Calculations on In5As3Se3 (#25) with DD-r2SCANH with spin-orbit coupling yield a calculated band gap of 1.0 eV.
Calculations on Cu2InGaTe4 (#82) with DFT-HSE06 yield a calculated band gap of 1.2 eV. In experiments on Cu2InGaTe4 (alloy, I-42d), the band gap is 1.27 eV (film, optical absorption).